Q: What does LDA give for CaO2Zn in #156?
A: The calculated widest gap near the Fermi level is 1.413 eV and the calculated gap between filled and empty levels is 1.413 eV.

Task: estimate the AM05 result for CdZnSSe in R3m.
Answer: calculated widest gap near the Fermi level 1.186 eV and calculated gap between filled and empty levels 1.186 eV
Experiment gives Cd0.5Zn0.5S0.5Se0.5 (wurtzite, P63mc) a band gap of 2.45 eV (film, 300 K, optical transmission).

Task: estimate the PBE result for rock-salt magnesium oxide.
Answer: calculated widest gap near the Fermi level 4.784 eV and calculated gap between filled and empty levels 4.784 eV
As measured, MgO (Fm-3m) has a band gap of 7.8 eV (direct).

Q: What does HSE06@PBE give for In4SSe2Te in #156?
A: The calculated widest gap near the Fermi level is 0.862 eV and the calculated gap between filled and empty levels is 0.862 eV.

Q: What does HSE06 give for Cd18Se17Te in #160?
A: The calculated widest gap near the Fermi level is 1.598 eV and the calculated gap between filled and empty levels is 1.598 eV.

Q: What does LDA give for chlorine on the tellurium site in sphalerite-type cadmium telluride (1 in 16)?
A: The calculated widest gap near the Fermi level is 0.560 eV and the calculated gap between filled and empty levels is 0.000 eV.
Experiment gives CdTe (F-43m) a band gap of 1.4 eV (p-type electrode).

Q: What does PBE+D3(BJ) give for Cd2SSe in #115 (under +3% of biaxial strain in the (001) plane)?
A: The calculated widest gap near the Fermi level is 0.682 eV and the calculated gap between filled and empty levels is 0.682 eV.

Q: What does PBE0 give for diamond cubic Si in Fd-3m?
A: The calculated widest gap near the Fermi level is 1.919 eV and the calculated gap between filled and empty levels is 1.919 eV.
Measurements on Si (Fd-3m) find a band gap of 1.17 eV (indirect).

Task: estimate the PBE result for TiO2-II in Pbcn.
Answer: calculated widest gap near the Fermi level 2.581 eV and calculated gap between filled and empty levels 2.581 eV
In the lab, TiO2 (Pbcn) shows a band gap of 3.18 eV (powder, nanostructure, valence-loss EELS and UV-VIS diffuse reflectance).

Q: What does PBE give for ScTaO4 (scandium tantalate) in #65 (under -3% of biaxial strain in the (100) plane ({110} on the underlying tetragonal axes))?
A: The calculated widest gap near the Fermi level is 2.569 eV and the calculated gap between filled and empty levels is 2.569 eV.

Task: estimate the HSE06@PBE result for N substituting for O (4-fold site) in fergusonite YNbO4 in C2/c (3.12% N).
Answer: calculated widest gap near the Fermi level 2.792 eV, calculated gap between filled and empty levels 2.054 eV, net spin moment of the cell 1 μB and largest spin moment on one atom 0.243 μB
When undoped YNbO4 (C2/c) is measured, the optical gap is 4.3 eV (luminescence excitation spectrum).

Q: What does PBEsol give for GeO4Si in #20?
A: The calculated widest gap near the Fermi level is 4.338 eV and the calculated gap between filled and empty levels is 4.338 eV.

Task: estimate the optB86b-vdW result for Pb substituting for Al (site 3 of 3) in ScAlN2 in Cm (1 in 9).
Answer: calculated widest gap near the Fermi level 0.988 eV and calculated gap between filled and empty levels 0.000 eV

Task: estimate the r2SCAN result for Ge substituting for Bi in In2Al2P3Bi in Pm (1 in 4) (remark: doubtful).
Answer: calculated widest gap near the Fermi level 0.303 eV

Q: What does PBEsol give for neutral interstitial fluorine in KAlF4 (potassium tetrafluoroaluminate) in #127 (24-atom cell)?
A: The calculated widest gap near the Fermi level is 5.633 eV and the calculated gap between filled and empty levels is 1.337 eV.

Q: What does PBE0@PBE give for Cd3MgTe4 in #156?
A: The calculated widest gap near the Fermi level is 2.318 eV and the calculated gap between filled and empty levels is 2.318 eV.

Task: estimate the HSE06 result for tetragonal PbTiO3 in P4mm.
Answer: calculated widest gap near the Fermi level 3.216 eV and calculated gap between filled and empty levels 3.216 eV

Task: estimate the HSE06 result for AlGaO3 in #148.
Answer: calculated widest gap near the Fermi level 5.585 eV and calculated gap between filled and empty levels 5.585 eV
When AlGaO3 (alloy, R-3c) is measured, the band gap is 6.45 eV (film, XPS energy-loss onset).

Q: What does BLYP give for a neutral vacancy on the selenium sublattice (site 1 of 3) in SSe3W2 in #156 (24-atom cell)?
A: The calculated widest gap near the Fermi level is 0.583 eV and the calculated gap between filled and empty levels is 0.583 eV.

Q: What does RPBE give for cesium on the potassium site in cubic potassium hexafluorosilicate in #225 (1 in 8)?
A: The calculated widest gap near the Fermi level is 7.116 eV and the calculated gap between filled and empty levels is 7.116 eV.
Measurements on undoped K2SiF6 (Fm-3m) find an optical gap of 9.6 eV (powder, 7.3 K, exciton peak in synchrotron VUV luminescence excitation spectrum).

Q: What does r2SCANh give for a neutral silicon antisite on the germanium site in GeSi4 in #166 (30-atom cell)?
A: The calculated widest gap near the Fermi level is 1.228 eV and the calculated gap between filled and empty levels is 1.228 eV.
Measurements on Si0.8Ge0.2 (alloy, amorphous) find an optical gap of 1.62 eV (film, hydrogenated (a-Si1-xGex:H), glow discharge).

Task: estimate the PBE0 result for neutral interstitial tellurium in Cd3MgSe2Te2 in #6 (32-atom cell).
Answer: calculated widest gap near the Fermi level 2.312 eV and calculated gap between filled and empty levels 2.312 eV

Q: What does PBE give for arsenic on the sulfur site (site 2 of 3) in S7SeSn4 in #160 (7.14% As)?
A: The calculated widest gap near the Fermi level is 0.310 eV and the calculated gap between filled and empty levels is 0.000 eV.

Task: estimate the HSEsol result for KTaO3 in Pm-3m.
Answer: calculated widest gap near the Fermi level 3.480 eV and calculated gap between filled and empty levels 3.480 eV
Experimentally, it has a band gap of 3.42 eV.

Task: estimate the HSE06@PBE result for a freestanding sheet of BiS4SbSn.
Answer: calculated widest gap near the Fermi level 1.075 eV and calculated gap between filled and empty levels 1.075 eV

Task: estimate the SCAN result for O4SiSn in #65.
Answer: calculated widest gap near the Fermi level 2.860 eV and calculated gap between filled and empty levels 2.860 eV

Task: estimate the RPBE result for As2GaIn5P4 in #1.
Answer: calculated widest gap near the Fermi level 0.626 eV and calculated gap between filled and empty levels 0.626 eV

Task: estimate the PBE result for AsLiSe2 in #12.
Answer: calculated widest gap near the Fermi level 0.431 eV and calculated gap between filled and empty levels 0.431 eV
As measured, AsLiSe2 (Cc) has a band gap of 1.11 eV (powder).

Q: What does HSEsol give for gallium on the indium site (site 2 of 6) in AlAs7In6 in #1 (1 in 12)?
A: The calculated widest gap near the Fermi level is 0.627 eV and the calculated gap between filled and empty levels is 0.627 eV.

Task: estimate the PBE result for germanium on the manganese site in CaMn2O4 in #70 (1 in 8).
Answer: calculated widest gap near the Fermi level 0.505 eV and calculated gap between filled and empty levels 0.488 eV

Q: What does PBE give for a neutral vacancy on the magnesium sublattice in H2MgMoO5 in #2 (36-atom cell)?
A: The calculated widest gap near the Fermi level is 3.448 eV and the calculated gap between filled and empty levels is 3.448 eV.

Q: What does PBE give for bismuth on the silicon site (site 3 of 4) in C5Si4Sn in #160 (1 in 16)?
A: The calculated widest gap near the Fermi level is 1.010 eV and the calculated gap between filled and empty levels is 0.000 eV.